First-principles data

PET-OMat-S (machine-learned potential) predicts that hexagonal YSH in No. 187 (+0.8% biaxial strain in the (11-20) plane) has a volume of 15 Å³ per atom.
rVV10 predicts that trigonal Bi₄S₄ICl₃ in No. 156 has a volume of 30 Å³ per atom.
hybrid DFT (HSE06) gives tetragonal Ni₂Cu₂Al in No. 139 (+1% biaxial strain in the (001) plane) (remark: doubtful: it relaxed to a cell whose proportions differ from the given one's by over 8%) a volume of 12 Å³ per atom.
PBEsol+D3(BJ)-ATM predicts that hexagonal NaAlAsH in No. 186 (at 3 GPa) has a volume of 16 Å³ per atom.
AM05 predicts that tetragonal Sc₃Ga in No. 139 has a volume of 20 Å³ per atom.
vdW-DF3-opt2 gives ZrCu5P in P4/mmm a volume of 14 Å³ per atom.
DFT (r2SCAN) gives LiO in P42/mnm (+0.8% uniaxial strain along [100]) a volume of 10 Å³ per atom. In the lab, unstrained LiO (P63/mmc) shows a volume of 8.47 Å³/atom (diffraction).
PET-MAD-S 1.6 (machine-learned potential) gives monoclinic NaLi₃Be₂Te₂S₂ in No. 8 a volume of 19 Å³ per atom.
optB88-vdW predicts that rhombohedral La₂PtAl₃ in No. 166 has a volume of 22 Å³ per atom.
r2SCAN+D4 predicts that Ni2In-type CaF₂ has a volume of 12 Å³ per atom. In experiments on CaF2 (Fm-3m), the volume is 13.59 Å³/atom (diffraction).
DFT (r2SCAN) predicts that Mg2Zn3O5 in R3m has a volume of 12 Å³ per atom.
rev-vdW-DF2 predicts that Sb2Te2SeS in P-1 has a volume of 31 Å³ per atom.
DFT-PBEsol gives tetragonal LaTi₂CoPd in No. 107 a volume of 19 Å³ per atom.
PET-OMAD-S (machine-learned potential) predicts that orthorhombic GeSi₅ in No. 44 (at 4 GPa) has a volume of 20 Å³ per atom.
hybrid DFT (HSE06) gives orthorhombic Ta₂S₅ in No. 65 a volume of 25 Å³ per atom.
DFT (LDA) predicts that tetragonal MgAgP in No. 129 has a volume of 17 Å³ per atom.